DFT results

Q: What does GW (G0W0@PBEsol) give for As1 K1 Zn1 [P6̄m2]?
A: The calculated band gap is 1.0 eV.

Q: What does r2SCAN meta-GGA give for Al1 Cu1 Ni1 [Imm2]?
A: The calculated band gap is 0.0 eV.

Q: What does DFT (PBEsol) give for N2 Si1 W1 [P3m1] (at the lattice parameters of WAlN₂)?
A: The calculated band gap is 0.0 eV.

Task: estimate the DFT (PBEsol) result for Co1 V3 [Pm3̄n] (at the lattice parameters of V₃Rh).
Answer: calculated band gap 0.0 eV

Q: What does GW (G0W0@PBE) give for rhombohedral KNbO₃?
A: The calculated band gap is 3.4 eV.

Task: estimate the BLYP result for N1 Ti1 W1 [Pmn2₁].
Answer: calculated band gap 0.0 eV

Q: What does DFT (PBEsol) give for C2 Hf1 Si1 [P3m1] (ε_[11̄00] = +2%, uniaxial)?
A: The calculated band gap is 1.3 eV.

Task: estimate the DFT (PBE) result for rock-salt CsBr [Fm-3m].
Answer: calculated band gap 4.3 eV
In experiments on CsBr (Pm-3m), the band gap is 7.3 eV.

Q: What does HSE06 hybrid DFT give for antifluorite Na2S [Fm-3m] (at 3 GPa)?
A: The calculated band gap is 3.9 eV.

Task: estimate the HSEsol result for RbLaS2 [R-3m].
Answer: calculated band gap 3.4 eV
When RbLaS2 (R-3m) is measured, the band gap is 3.84 eV (doped, band edge in photoluminescence excitation).

Task: estimate the r2SCAN meta-GGA result for shandite-type Ni₃Sn₂S₂ [R3̄m] (at a pressure of 5 GPa).
Answer: calculated band gap 0.0 eV
As measured, Ni3Sn2S2 (R-3m) at ambient pressure has a band gap of 0 eV (metallic, no gap).

Q: What does DFT-LDA give for body-centered cubic K?
A: The calculated band gap is 0.0 eV.
Experiment gives it a band gap of 0 eV (bcc, a metal, no gap).

Task: estimate the DFT-LDA result for Al1 Pt3 [I4/mcm] (at the lattice parameters of Pt₃Ga).
Answer: calculated band gap 0.0 eV

Q: What does AM05 give for D022 TaAl₃ (at a pressure of 9 GPa)?
A: The calculated band gap is 0.0 eV.
In the lab, TaAl3 (I4/mmm) at ambient pressure shows a band gap of 0 eV (metallic, no gap).

Q: What does WC give for Al2 As1 P1 [P4̄m2] ((001) in-plane biaxial strain of +1%)?
A: The calculated band gap is 1.1 eV.

Q: What does GW (G0W0@PBE) give for Al1 B2 N3 [I4̄m2]?
A: The calculated band gap is 4.6 eV.